Crystal; Symmetry; Case; Theory; Result; expt.
orthorhombic Zr3SiO8; Pmmm, #47; -; r²SCAN; calculated lowest direct bandgap 1.899 eV; -
cubic ZrCoBi; F-43m, #216; -; GW (G0W0 from PBE); calculated lowest direct bandgap 1.789 eV; -
tetragonal Cs2ZnSnI6; P4/m, #83; -; GGA-PBEsol; effective mass of electrons 0.36 m₀; -
CsCl-type iron monoaluminide; -; ε_[001] = -2%, uniaxial; GGA-PBEsol; "average DOS within approximately ±0.2 eV of the Fermi level 1.069 states/eV per atom; average v_F 3.186 10⁵ m/s; spin polarization near the Fermi level -72.45 %; largest single-site spin moment (m_max) 0.731 μB; elastic strain energy 2.972 meV per atom; tension-positive uniaxial stress -3.902 GPa"; unstrained FeAl (Pm-3m): ordered moment = 0 μB (for Fe)
monoclinic IrSTe; Cm, #8; -; GGA-PBEsol; "mass density 9.714 g/cm3; average nearest-neighbor distance 2.449 angstrom; a-axis length 18.69 angstrom; length of lattice vector b 3.807 angstrom; cell parameter along the c axis 5.077 angstrom; β angle of the conventional unit cell 92.22 deg"; -
monoclinic Mg5AgAuZn5; Pm, #6; under biaxial strain of -1% in the (010) plane; GGA-PBEsol; "maximum first-shell Zn–neighbour separation r_max 3.093 angstrom; lattice strain Δd/d_0 of the (010) planes 1.453 %"; -
tetragonal calcium zirconium trioxide (CaZrO3); P4mm, #99; using the PbZrO3 cell parameters; GGA-PBE; "average nearest-neighbor distance 2.119 angstrom; ⟨d⟩ from the Ca site to its 4 NNs 2.430 angstrom"; -
orthorhombic Ba2MnGe3; Fddd, #70; -; GGA-PBE; cell volume per atom 28.0 Å³/atom; -